Computed values

PBE predicts that ZnPb3 (Fm-3m) has a volume of 28.7 Å³/atom.
PBEsol predicts that CoNi3Al4 (Im-3m) (under biaxial strain of -0.5% in the (001) plane) has a volume of 11.6 Å³/atom.
PET-OMAD-S (machine-learned potential) gives InGa3P4 (R3m) (-1.5% biaxial strain in the (0001) plane) a volume of 20.9 Å³/atom.
When TaN (P-6m2) is measured, the volume is 10.78 Å³/atom (diffraction). optB88-vdW gives θ-TaN (P-6m2) a volume of 10.9 Å³/atom.
PET-OMat-S (machine-learned potential) predicts that MnFeCo3Ni3 (P4mm) (uniaxial strain ε = +2% along [110]) has a volume of 11.2 Å³/atom.
PBEsol gives AlGaAs2 (P3m1) a volume of 22.8 Å³/atom.
When SrZnO2 (Pnma) at ambient pressure is measured, the volume is 13.90 Å³/atom (diffraction). PBE gives SrZnO2 (P3m1) (at 0.5 GPa) a volume of 17.0 Å³/atom.
PBEsol gives Al3InN4 (I4/mmm) (uniaxial strain ε = +2.4% along [001]) a volume of 9.6 Å³/atom.
PET-OMat-S (machine-learned potential) gives Y3GaN4 (P3m1) (at 8 GPa) (remark: doubtful) a volume of 15.2 Å³/atom.
Experiment gives unstrained Sc3CoC4 (Immm) a volume of 11.11 Å³/atom (293 K, diffraction). r2SCAN predicts that Sc3CoC4 (Immm) (uniaxial strain ε = -2% along [100]) has a volume of 11.0 Å³/atom.
PET-OMat-S (machine-learned potential) predicts that Al6N5P (P3m1) has a volume of 11.9 Å³/atom.
r2SCAN predicts that CSi7 (Cm) has a volume of 17.3 Å³/atom.